DFT results

PBE predicts that NbScSi2 (010) in Pmc2_1, No. 26 (slab thickness = 5.2 Å) has a work function φ of 3.96 eV.
PBE gives a (001) film of NiH (about 9 Å thick) a work function φ of 4.81 eV.
PBE gives SnGe3 in Fmm2, No. 42 a density of states within about 0.4 eV of the Fermi energy of 0.095 states/eV per atom.
PBEsol gives Y substituting for Sc (site 3 of 3) in Sc3InGaN5 in Cm (1 in 9) an energy of substitution of 0.72 eV.
LDA gives Al2InAs3 (100) in I-4m2, No. 119 (slab thickness = 4.1 Å) an electron affinity of 3.96 eV.
r²SCANh+D4 predicts that an In-on-Ga substitution in Ga2Th in I4_1/amd, No. 141 ((001)-oriented, in-plane biaxial strain of +1.6%, 1 of 20 sites doped) has a calculated energy gap between occupied and unoccupied states of 0.000 eV.
PBE0@PBE gives a film, in (10-10) orientation, of GaN (approximately 8 Å thick) an ionization energy of 6.91 eV.
r²SCAN gives a W-on-Ta substitution in NbTa2Ge6 in C222, No. 21 (1 in every 8 substituted) a density of states within about 0.4 eV of the Fermi energy of 0.314 states/eV per atom.
HSE06@PBE predicts that a Hg-on-Na substitution in rock-salt NaF in Fm-3m, No. 225 (1 in every 16 substituted) has a calculated energy gap between occupied and unoccupied states of 1.128 eV, a total magnetic moment per cell of 1 Bohr magnetons and a largest atomic spin magnetic moment of 0.353 Bohr magnetons.
PBE+D3(BJ) gives a neutral vacant S site in 2H-TaS2 in P6_3/mmc, No. 194 (supercell of 24 atoms) (remark: doubtful) a density of states within about 0.4 eV of the Fermi energy of 0.493 states/eV per atom.
Experimentally, undoped CuAgS (room-temperature orthorhombic (beta), Cmc21) has a band gap of 1.25 eV (powder, 300 K, diffuse reflectance). HSE06+D3(BJ) predicts that a Se-on-S substitution in CuAgS in Pnma, No. 62 (1 in every 8 substituted) has a calculated maximum gap around the Fermi energy of 1.260 eV and a calculated energy gap between occupied and unoccupied states of 1.260 eV.
As measured, Ni (Fm-3m) has a mean surface energy of 1.9 J/m² (at high temperature, weighted wire creep). MACE-MPA-0 (machine-learned potential) predicts that hexagonal close-packed Ni (0001) (slab thickness = 16.1 Å) has a surface energy σ of 2.56 J m-2.
LDA gives ZrHf3O8 in Cmmm a volume of 12.2 Å3/atom.
LDA gives a nanosheet of Bi4S3Se3 in Pm, No. 6 (2 layers thick) a calculated bandgap energy of 0.91 eV.
PBEsol predicts that TaAlLi4O6 in Amm2, No. 38 has an ε(0) of 11.4.
optB88-vdW gives a Sb-on-Te substitution (site 1 of 4) in Mo3WS4Te4 in P3m1, No. 156 (1 in every 12 substituted) a calculated energy gap between occupied and unoccupied states of 0.000 eV.